Calculated properties

Task: estimate the r²SCAN+rVV10 result for Rb2PbCl6 [Fm-3m].
Answer: volume 28.9 Å³ per atom
In experiments on it, the volume is 29.43 Å³/atom (diffraction).

Task: estimate the r2SCAN result for LiAgGe2Te3 [Cm].
Answer: volume 26.3 Å³ per atom

Q: What does r²SCAN+rVV10 give for TiWO2(PO4)2 [P4/n]?
A: The volume is 11.2 Å³ per atom.

Task: estimate the rev-vdW-DF2 result for titanium(II) telluride [P-6m2].
Answer: volume 21.0 Å³ per atom
Measurements on TiTe (P63/mmc) find a volume of 20.34 Å³/atom (diffraction).

Task: estimate the r2SCAN result for MgBe4S5 [I-4].
Answer: volume 15.9 Å³ per atom

Task: estimate the r²SCAN+rVV10 result for CaPb2P2 [P63/mmc].
Answer: volume 29.5 Å³ per atom

Q: What does r2SCAN give for Li4TiAlB4 [R-3m]?
A: The volume is 12.9 Å³ per atom.

Q: What does PBEsol give for LuAgCdSe3 [Imm2]?
A: The volume is 22.4 Å³ per atom.

Q: What does r2SCAN give for LiPmCu2As2 [P-3m1]?
A: The volume is 16.9 Å³ per atom.

Task: estimate the r2SCAN result for rubidium metazirconate [Cmcm].
Answer: volume 19.6 Å³ per atom

Q: What does r2SCAN give for LuAg2 [I4/mmm]?
A: The volume is 20.1 Å³ per atom.

Task: estimate the r2SCAN result for Ba3Ag2 [Cmmm].
Answer: volume 41.9 Å³ per atom

Task: estimate the r2SCAN result for Cd5(BO3)3I [Cm].
Answer: volume 13.7 Å³ per atom

Q: What does r²SCAN+rVV10 give for Ba2ZnSe3 [Cmc21]?
A: The volume is 29.8 Å³ per atom.

Task: estimate the r2SCAN result for Y3Pt2 [R-3].
Answer: volume 24.3 Å³ per atom

Q: What does r²SCAN+rVV10 give for CsBiSb [C2/m]?
A: The volume is 46.5 Å³ per atom.

Task: estimate the r²SCAN+D4 result for ordered LiI0.4Br0.6 [C2/m].
Answer: volume 23.0 Å³ per atom

Task: estimate the r²SCAN+rVV10 result for antiperovskite La3InN.
Answer: volume 26.8 Å³ per atom
As measured, La3InN (Pm-3m) has a volume of 26.96 Å³/atom (diffraction).

Task: estimate the r2SCAN result for Li2PbBi [Fm-3m].
Answer: volume 23.0 Å³ per atom

Task: estimate the r²SCAN+rVV10 result for IrTeCl [C2/m].
Answer: volume 23.6 Å³ per atom

Q: What does r2SCAN give for Li5Ca [P6/mmm]?
A: The volume is 25.1 Å³ per atom.

Task: estimate the r2SCAN result for RhIrP [Pnma].
Answer: volume 13.6 Å³ per atom

Q: What does r²SCAN+rVV10 give for Zn(NH3)CN2 [Fdd2]?
A: The volume is 10.5 Å³ per atom.

Q: What does r2SCAN give for NbRh [Pmma]?
A: The volume is 15.7 Å³ per atom.
Measurements on NbRh (Pmma) find a volume of 15.25 Å³/atom (diffraction).